DFT results

GW (G0W0 from PBEsol) gives zinc telluride (F4̄3m) (applied [110]–[001] shear of +3%) a theoretical Eg (direct) of 2.029 eV. When unstrained ZnTe (cubic, F-43m) is measured, the band gap is 2.25 eV (300 K). DD-RSH-CAM gives antifluorite potassium sulfide a theoretical Eg (direct) of 4.758 eV. vdW-DF3-opt1 predicts that Y₂ScGaN₄ (R3m) (at the lattice parameters of Y₂ScInN₄) has a theoretical Eg (direct) of 1.430 eV. N12 predicts that Rb₂HfBr₄I₂ (C2/m) has a theoretical Eg (direct) of 2.747 eV. DFT (r2SCAN) predicts that Sn₂PbSi₅ (P4̄2m) (uniaxially strained by -2.25% along [001]) (remark: doubtful: the gap is so narrow that the bands may be crossed or inverted) has a theoretical Eg (direct) of 0.023 eV. RS-DDH predicts that MgZnS₂ (P3m1) has a theoretical Eg (direct) of 4.139 eV. GW (G0W0 from PBEsol) gives scandium oxysulfide (P3̄m1) (uniaxially strained by -4.5% along [0001]) a theoretical Eg (direct) of 4.386 eV. hybrid DFT (HSE06) predicts that Sc₆AlN₇ (I4/mmm) has a theoretical Eg (direct) of 0.989 eV. DFT (LDA) predicts that Cu₂MgGeSe₄ (I4̄2m) (remark: doubtful: the gap is so narrow that the bands may be crossed or inverted) has a theoretical Eg (direct) of 0.035 eV. GW (G0W0 from HSE06) gives zinc-blende ZnS (F4̄3m) (+1% biaxial strain parallel to (110)) a theoretical Eg (direct) of 3.774 eV. As measured, ZnS (sphalerite, F-43m) has a band gap of 3.8 eV (p-type). LAK gives copper gallium sulfide (P6₃/mmc) a theoretical Eg (direct) of 1.162 eV. When CuGaS2 (chalcopyrite, I-42d) is measured, the band gap is 2.43 eV (300 K). HISS+SOC predicts that MgSc2HfN4 (P2/m) (+1% uniaxial strain along [100]) has a theoretical Eg (direct) of 1.223 eV, an E(ε) − E(0) of 1.473 meV atom⁻¹ and a uniaxial stress (tension positive) of 4.214 GPa. GW (G0W0 from HSE06) gives RbAgZnO2 (I4mm) (on the lattice of RbKZnO2) a theoretical Eg (direct) of 2.090 eV. DFT (PBEsol) predicts that BaMg2SeS2 (Immm) (-3% uniaxial strain along [001]) has a theoretical Eg (direct) of 1.773 eV. HISS+SOC gives Pb₂SeTe (P6̄m2) a theoretical Eg (direct) of 0.190 eV. Experiment gives PbSe0.5Te0.5 (alloy, Fm-3m) a band gap of 0.3 eV (300 K, optical gap). ωB97X gives InAl₂N₃ (P3̄m1) (pressure: 1.5 GPa) a theoretical Eg (direct) of 9.177 eV.